DFT results

DFT (r2SCAN) predicts that ZrNb$_{2}$C$_{3}$ [#164] has a formation enthalpy of -0.84 eV/atom. DFT-PBEsol gives WV2Ru [Fm-3m] a formation enthalpy of -0.20 eV/atom. DFT-PBE predicts that CoTe (cobalt(II) telluride) [#194] has a formation enthalpy of 0.03 eV/atom. As measured, it has a formation enthalpy of -37.6 kJ/mol (NiAs type, 298 K). DFT-PBEsol gives La$_{3}$YS$_{4}$ [#221] a formation enthalpy of -2.19 eV/atom. MACE-MPA-0 (machine-learned potential) gives delta-TiCu [P4/mmm] a formation enthalpy of -0.05 eV/atom. In experiments on TiCu (P4/nmm), the formation enthalpy is -22.2 kJ/mol (powder, calorimetry). DFT-PBE gives K$_{4}$ICl$_{3}$ [#221] a formation enthalpy of -1.86 eV/atom. PET-OMAD-S (machine-learned potential) gives NbSiC2 [P-4m2] a formation enthalpy of 0.07 eV/atom. WC gives Pb2CdTe3 [P-3m1] a formation enthalpy of -0.35 eV/atom.